Calculated properties

DFT-PBEsol gives KLi2F3 in #71 a lattice constant a of 3.446 Å, a lattice constant b of 4.022 Å, a lattice constant c of 9.908 Å, a density of 2.659 g/cm³ and a mean distance to the nearest neighbour of 2.034 Å. r2SCAN+rVV10 gives Mo2SSeTe2 in #160 a lattice constant a of 3.390 Å, a lattice constant c of 40.03 Å, a density of 6.979 g/cm³, a mean distance to the nearest neighbour of 2.561 Å, a shortest distance from Se to its first shell of neighbours of 2.534 Å and a longest distance from Se to its first shell of neighbours of 2.534 Å. DFT-r2SCAN gives trirutile ZnTa2O6 a lattice constant a of 4.739 Å, a lattice constant c of 9.189 Å, a density of 8.421 g/cm³, a mean distance to the nearest neighbour of 1.993 Å, a shortest distance from O to its first shell of neighbours of 1.976 Å and a longest distance from O to its first shell of neighbours of 2.126 Å. HSE06+D3 predicts that SeS in P1 (-1.5% biaxial strain in the (010) plane) has a lattice constant a of 4.533 Å, a lattice constant b of 4.690 Å, a lattice constant c of 9.096 Å, a density of 3.229 g/cm³, a mean distance to the nearest neighbour of 2.141 Å and a shortest distance from S to its first shell of neighbours of 2.029 Å. When unstrained SeS (phase not stated) is measured, the density is 3.056 g/cm³ (273 K). DFT-r2SCAN predicts that MgB2C2 in #58 (pressure: 10 GPa) has a lattice constant a of 4.539 Å, a lattice constant b of 6.873 Å, a lattice constant c of 2.738 Å, a density of 2.720 g/cm³, a mean distance to the nearest neighbour of 1.698 Å and a shortest distance from Mg to its first shell of neighbours of 2.273 Å. DFT-r2SCAN gives BaSrAgBi in F-43m (at 6 GPa) a lattice constant a of 7.859 Å, a density of 7.415 g/cm³, a mean distance to the nearest neighbour of 3.403 Å, a shortest distance from Ba to its first shell of neighbours of 3.403 Å, a longest distance from Ba to its first shell of neighbours of 3.403 Å and a change in volume of -13.07 %. DFT-r2SCAN predicts that MgZn5S3Te3 in P3m1 has a lattice constant a of 4.093 Å, a lattice constant c of 20.34 Å, a density of 4.672 g/cm³ and a mean distance to the nearest neighbour of 2.446 Å. r2SCAN+D3(BJ) gives InAlSe2Te in Cm (+1.6% biaxial strain in the (001) plane) a lattice constant a of 7.031 Å, a lattice constant b of 3.920 Å, a lattice constant c of 9.647 Å, a density of 5.337 g/cm³, a mean distance to the nearest neighbour of 2.615 Å and a shortest distance from Te to its first shell of neighbours of 2.815 Å. DFT-r2SCAN predicts that Zn4InGaO7 in #194 (+3% [1-100] uniaxial strain) has a lattice constant a of 3.343 Å, a lattice constant c of 32.58 Å, a density of 6.009 g/cm³, a mean distance to the nearest neighbour of 1.969 Å, a shortest distance from Zn to its first shell of neighbours of 1.956 Å and a longest distance from Zn to its first shell of neighbours of 2.004 Å. Measurements on unstrained Zn4InGaO7 (P63/mmc) find a = 3.285, c = 32.906 Å (single crystal, single-crystal XRD). DFT-PBEsol predicts that CaV2O5 in #59 has a lattice constant a of 3.556 Å, a lattice constant b of 11.27 Å, a lattice constant c of 4.883 Å, a density of 3.766 g/cm³ and a mean distance to the nearest neighbour of 1.835 Å. When it is measured, a = 3.6 Å (X-ray diffraction, on the paper's own axes). DFT-r2SCAN gives TaVMn4Ga2 in #139 (remark: doubtful) a lattice constant a of 5.985 Å, a lattice constant c of 6.320 Å, a density of 8.672 g/cm³ and a mean distance to the nearest neighbour of 2.641 Å. DFT-r2SCAN predicts that LiAgS in #67 has a lattice constant a of 5.963 Å, a lattice constant b of 6.315 Å, a lattice constant c of 6.065 Å, a density of 4.271 g/cm³, a mean distance to the nearest neighbour of 2.418 Å and a mean distance from Ag to its 2 nearest neighbours of 2.396 Å. DFT-r2SCAN gives ScAuGe in #216 (+0.8% [111] uniaxial strain) a lattice constant a of 6.247 Å, a density of 8.572 g/cm³, a mean distance to the nearest neighbour of 2.701 Å, a shortest distance from Sc to its first shell of neighbours of 2.703 Å, a longest distance from Sc to its first shell of neighbours of 2.710 Å and a mean transverse strain of -0.207 %. DFT-r2SCAN gives Au3In in #59 (ε_biax = -1.5% in the (001) plane) a lattice constant a of 4.622 Å, a lattice constant b of 5.931 Å, a lattice constant c of 5.322 Å, a density of 16.07 g/cm³, a mean distance to the nearest neighbour of 2.887 Å and a shortest distance from In to its first shell of neighbours of 2.883 Å. Experimentally, Au3In (Pmmn) has a = 4.746, b = 5.864, c = 5.168 Å (diffraction, on the paper's own axes). DFT-PBEsol gives PrCo2B2 in #139 a lattice constant a of 3.529 Å, a lattice constant c of 9.554 Å, a density of 7.825 g/cm³, a mean distance to the nearest neighbour of 2.167 Å and a mean distance from Co to its 4 nearest neighbours of 1.983 Å. Experiment gives it a = 3.599, c = 9.951 Å. DFT-r2SCAN gives CaSrAu4 in C2/m a lattice constant a of 9.524 Å, a lattice constant b of 7.477 Å, a lattice constant c of 4.632 Å, a density of 10.56 g/cm³, a mean distance to the nearest neighbour of 2.897 Å and a mean distance from Ca to its 12 nearest neighbours of 3.275 Å. DFT-r2SCAN gives WRu2Pt in P4/mmm a lattice constant a of 3.899 Å, a lattice constant c of 3.779 Å, a density of 16.79 g/cm³ and a mean distance to the nearest neighbour of 2.715 Å. DFT-r2SCAN predicts that MgCdZnO3 in #156 has a lattice constant a of 3.317 Å, a lattice constant c of 8.348 Å, a density of 5.220 g/cm³, a mean distance to the nearest neighbour of 1.997 Å, a shortest distance from Cd to its first shell of neighbours of 2.165 Å and a longest distance from Cd to its first shell of neighbours of 2.203 Å. DFT-r2SCAN predicts that Lu2TeSeH2 in P-6m2 has a lattice constant a of 3.822 Å, a lattice constant c of 8.002 Å, a density of 9.161 g/cm³ and a mean distance to the nearest neighbour of 2.461 Å. DFT-HSE06 gives Sr2MgSb2 in #36 (-1.6% [001] uniaxial strain) a lattice constant a of 4.785 Å, a lattice constant b of 17.94 Å, a lattice constant c of 7.903 Å, a density of 4.338 g/cm³, a mean distance to the nearest neighbour of 3.051 Å and a shortest distance from Sb to its first shell of neighbours of 2.841 Å. DFT-r2SCAN gives hexagonal CdS (-1% [0001] uniaxial strain) a lattice constant a of 4.178 Å, a lattice constant c of 6.699 Å, a density of 4.739 g/cm³, a mean distance to the nearest neighbour of 2.542 Å, a shortest distance from Cd to its first shell of neighbours of 2.542 Å and a longest distance from Cd to its first shell of neighbours of 2.546 Å. When unstrained CdS (P63mc) is measured, the density is 4.82 g/cm³ (300 K). When unstrained CdS (hexagonal, P63mc) is measured, a = 4.137 Å. HSE06+D3 gives BClBrI in #11 a lattice constant a of 6.719 Å, a lattice constant b of 7.349 Å, a lattice constant c of 6.756 Å, a density of 2.869 g/cm³, a mean distance to the nearest neighbour of 1.867 Å and a β of the conventional cell of 118.6 °. DFT-r2SCAN predicts that In2AlGaS4 in #8 has a lattice constant a of 10.99 Å, a lattice constant b of 6.876 Å, a lattice constant c of 6.109 Å, a density of 3.930 g/cm³, a mean distance to the nearest neighbour of 2.397 Å and a β of the conventional cell of 123.6 °. DFT-HSE06 gives Ag2Cu2TiS4 in #121 a lattice constant a of 5.591 Å, a lattice constant c of 11.71 Å, a density of 4.709 g/cm³ and a mean distance to the nearest neighbour of 2.360 Å.